a calculation of effective masses (r2SCAN on HSE06's structure, without spin-orbit coupling) gives perovskite KTO a minimum eigenvalue of the hole effective-mass tensor of 2.01 m_e, a mh* along the heaviest direction of 2.01 m_e, an energy separation between the highest and second-highest valence bands at the VBM k-point of 0.00 eV, a minimum interband spacing to the next-higher band over near-edge electron states of 0.00 eV and a minimum splitting between the top two valence bands near the VBM of 0.00 eV.

r2SCAN predicts that Y3InC (space group Pm-3m) has an average volume per atom of 24 Å³/atom.

r2SCAN gives PdInSb (space group I4/mmm) a theoretical density of 8.52 g/cc, a formation energy ΔEcp relative to the most competing phases of 127 meV atom⁻¹, a cohesive energy of 3.32 eV per atom and a Fermi-level density of states of 0.32 per eV per atom.

r2SCAN gives Y2TcSi2 (space group C2/m) a ΔHf of -0.8 eV per atom.

PBEsol predicts that SrPd₂H₃ (space group I4/mmm) has a ΔHf of -0.5 eV per atom.

Experimentally, ZrSnF6 (phase not stated) has a density of 4.21 g/cm³ (298 K). r2SCAN predicts that ZrSnF₆ (space group R3̄) has a theoretical density of 3.28 g/cc, a formation energy ΔEcp relative to the most competing phases of 82 meV atom⁻¹ and a cohesive energy of 5.13 eV per atom.

r2SCAN+rVV10 gives ThTiCl8 (space group C2) a calculated Kane parameter Ep for the transition across the lowest direct bandgap of 0.03 eV.

r2SCAN predicts that Sr₂OF₂ (space group P3̄m1) has a ΔHf of -3.7 eV per atom.

r2SCAN+rVV10 predicts that LaI3 (space group P63/m) has an average volume per atom of 39 Å³/atom.

r2SCAN+rVV10 gives thorium nitride bromide (ThNBr) (space group P4/nmm) an electron DOS mass of 0.72 m_e, a lightest principal electron mass of 0.57 m_e, a maximum directional electron effective mass of 1.21 m_e, a CB to CB+1 separation ΔE at the CBM k-point of 1.04 eV, a hole DOS mass of 6.03 m_e and a minimum eigenvalue of the hole effective-mass tensor of 0.78 m_e.

r2SCAN gives CeIrPN (space group P4/nmm) a theoretical density of 9.52 g/cc, a formation energy ΔEcp relative to the most competing phases of 6 meV atom⁻¹, a cohesive energy of 6.11 eV per atom and a Fermi-level density of states of 0.46 per eV per atom.

r2SCAN gives PbLuCuS3 (space group Cmcm) an optical dielectric constant of 8.92, a min ω_opt(Γ) of 5 cm⁻¹ and a highest zone-centre vibrational frequency including the LO shift of 302 cm⁻¹.

r2SCAN+rVV10 predicts that Na₃IrF₆ (space group R3̄) has a theoretical density of 4.77 g/cc, a formation energy ΔEcp relative to the most competing phases of 22 meV atom⁻¹ and a cohesive energy of 4.10 eV per atom.

G0W0 with the Wannier-Mott model (from r2SCAN) predicts that Cd2ZnTeO6 (space group P21/c) (remark: with the binding by the Wannier-Mott model) has a calculated Eg^opt (G0W0+BSE) of 3.05 eV.

r2SCAN predicts that Ga₃S₄ (space group Pnnm) has a static dielectric constant ε0 of 9.

r2SCAN+rVV10, for the best-conducting or the mean polarisation gives ZnBN (space group P3̄m1) a first plasmon energy Ep (best-conducting or mean polarisation) of 1.69 eV.

HSE06 predicts that SiCH₂Br₂ (space group Ima2) has a calculated Eg of 5.4 eV.

a learned potential, harmonic, on a structure that the potential relaxed and DFT didn't predicts that NiIr₃Be₂ (space group Cmcm) (element: Ni) has a frequency of the softest zone-centre optic mode with a machine-learning interatomic potential (negative when imaginary) of 80 cm⁻¹, a highest Γ-point phonon frequency without LO-TO splitting (machine-learning potential) of 468 cm⁻¹, a MLIP-predicted frequency of the softest cell-doubling mode (negative for an unstable mode) of 51 cm⁻¹, a MLIP minimum phonon frequency ω_min (negative if imaginary, otherwise 0) of 0 cm⁻¹, a highest phonon wavenumber calculated with a machine-learning force field of 471 cm⁻¹ and an average vibrational frequency calculated with a machine-learned force field of 252 cm⁻¹.

Experiment gives Cd2P3I (Cc) a volume of 23.74 Å³/atom (diffraction). r2SCAN+rVV10 gives Cd₂P₃I (space group C2/c) an average volume per atom of 24 Å³/atom.

r2SCAN+rVV10 gives KSn(SO₄)F (space group P1̄) a net magnetization of 0.0 μB/atom.

r2SCAN predicts that As8O11 (space group P1) has a ΔHf of -1.2 eV per atom.

a learned potential, quasi-harmonic to first order, on a structure that the potential relaxed and DFT didn't predicts that Li₂CrO₃ (space group Fddd) has a direction-averaged linear CTE at 300 K (MLIP) of 15.7 10⁻⁶/K, a Grüneisen γ (300 K, ML potential) of 1.55, a thermal pressure coefficient at 300 K from a machine-learning potential of 5.66 MPa/K, a MLIP-predicted coefficient of thermal expansion αa at 300 K of 11.0 10⁻⁶/K, a linear thermal expansivity parallel to b at T = 300 K (machine-learned force field) of 23.9 10⁻⁶/K and a linear thermal expansion coefficient αc at 300 K calculated with a machine learning interatomic potential of 12.3 10⁻⁶/K.

r2SCAN+rVV10 gives Li2CdGeO4 (space group Pmn21) a ΔHf of -2.0 eV per atom.

r2SCAN+rVV10 gives LaPtSi (space group I4₁md) a minimum plasma energy ħω_p over all directions of 2.64 eV, an ωp (maximum over directions) of 3.22 eV, an rms Fermi velocity of 3.47 10⁵ m/s, a ρλ product of 21.1 10⁻¹⁶ Ω m², a ρλ along the best axis of 18.8 10⁻¹⁶ Ω m² and a ρ0λ along the worst transport axis of 27.9 10⁻¹⁶ Ω m².